DFT results

DFT (PBE) run on Cd2BeS2Se in P3m1 finished: computed VBM–CBM gap = 0.89 eV
DFT-LDA run on InGa2Sb2Bi in P3m1 (remark: doubtful: it includes the strain energy of another functional's geometry) finished: heat of formation = -0.05 eV/atom
DFT (PBEsol) run on ordered Hg0.25Zn0.75S in Pm, at 4.5 GPa finished: volume = 19.6 Å³/atom
DFT (PBEsol) run on alpha-W2C in P-3m1, +1.6% biaxial strain in the (0001) plane finished: wavenumber of the lowest-lying optical phonon at the Brillouin zone centre (negative if imaginary) = 140.3 cm-1
GW (G0W0@PBE) run on PbCsCl3 in R3m, +0.5% biaxial strain in the (0001) plane finished: computed Eg (direct) = 3.178 eV
HSE06 hybrid DFT run on AlRuLa2O6 in P4/mmm finished: magnetic moment per atom = 0.10 Bohr magnetons per atom
PBE+D3(BJ) run on PtSnS3Se in P3m1 finished: a = 3.648 Å, c lattice constant = 11.04 Å, density ρ = 6.383 g/cm3, ⟨dNN⟩ = 2.512 Å, d_min(S–first shell) = 2.410 Å, distance from sulfur to the furthest atom in its first coordination sphere = 2.583 Å
MACE-MPA-0 (machine-learned potential) run on PbAg2GeTe4 in Ama2 finished: heat of formation = -0.14 eV/atom
optB86b-vdW run on CoFe7B4 in Amm2, at 2.5 GPa finished: magnetic moment per atom = 1.10 Bohr magnetons per atom
r2SCAN meta-GGA run on rock-salt LaAs in Fm-3m, -3% biaxial strain in the (001) plane finished: volume = 28.3 Å³/atom; vs experiment: unstrained LaAs (Fm-3m): volume = 29.09 Å³/atom (diffraction)
PBE+D3(BJ) run on ordered WSe1.25Te0.75 in Cm, +2.4% biaxial strain in the (100) plane, other dimensions held finished: ⟨dNN⟩ = 2.597 Å, d_min(W–first shell) = 2.548 Å, distance from tungsten to the furthest atom in its first coordination sphere = 2.740 Å
PBE+U run on WFeLa3O9 in P6_3 finished: magnetic moment per atom = 0.00 Bohr magnetons per atom
DFT (PBEsol) run on ordered W0.75Mo0.25O3 in I4mm, at 2 GPa (remark: doubtful) finished: CBM effective mass = 0.23 m₀
DFT (PBE) run on HgZnTe2 in R3m, +3.6% biaxial strain in the (11-20) plane finished: volume = 34.6 Å³/atom
DFT (PBE) run on Al2NP in R3m, +1.5% biaxial strain in the (0001) plane, other dimensions held finished: strain energy per atom = 5.203 meV atom⁻¹, mean in-plane normal stress in the tension-positive convention = 3.589 GPa
DFT (PBE) run on t-HfO2 finished: static k value = 135.0; vs experiment: HfO2 (phase not stated): static permittivity = 25 (bulk value)